Crystal  Space group  System  Method  Calculated bandgap [eV]  observed
magnesium zinc oxide (MgZn3O4)  Pm, No. 6  -  PBE0@PBE  3.72  MgZn3O4 (alloy, P63mc): band gap 3.83 eV (film, optical absorption)
PdPtSe2S2  -  sheet, uniaxial strain of +1.5% parallel to the shortest primitive vector  DFT (PBE)  1.04  -
intermetallic AgAl  P-6m2, No. 187  ε_biax = -0.8% in the (0001) plane  SCAN  0.00  -
Ge2O3H2  R-3, No. 148  under +2.25% shear between [11-20] and [1-100]  HSE06@PBE  6.04  -
LaOCl  P4/nmm  -  HSE06@PBE  6.19  -
magnesite (magnesium carbonate)  -  -  HSE06@PBE  7.09  -
SnSi7C4Ge4  P3m1, No. 156  external pressure of 10 GPa  DFT (PBEsol)  0.00  -
In2Ge2O7  Fd-3m  +0.5% biaxial strain in the (110) plane  PBEsol0  3.67  unstrained In2Ge2O7 (C2/m): band gap 4.43 eV
Sr2TiGeO6  Fm-3m, No. 225  external pressure of 5 GPa  DFT (PBEsol)  2.86  -
lanthanum bismuth aluminum oxide (LaBiAl2O6)  P4_2/mcm, No. 132  -  HSE06@PBE  4.53  -
FeF2  P42/mnm  -  HSEsol  3.52  -
strontium calcium zirconium oxide (SrCaZr2O6)  Imm2, No. 44  external pressure of 20 GPa  PBE0@PBE  6.54  -